First-principles data

Crystal & Symmetry & Case & Theory & Result & expt. \\
\hline
Fe$_{3}$CoPtNi & P4mm, tetragonal & -1% biaxial strain in the (001) plane & SevenNet-l3i5 (machine-learned potential) & energy relative to the unstrained cell 1.387 meV/atom; mean in-plane stress, positive in tension -1.978 GPa & - \\
stannous sulfide & - & two-dimensional structure, -1.5% biaxial strain in its plane & HSE06@PBE & electron affinity 3.00 eV & - \\
tetragonal germanium(IV) oxide & - & - & HSEsol & computed band gap 3.00 eV & band gap 4.6 eV (rutile, single crystal, spectroscopic ellipsometry) \\
Ti$_{5}$B$_{2}$Si & I4/mcm, tetragonal & - & PET-OMAD-S (machine-learned potential) & volume 13.1 Å³ per atom & - \\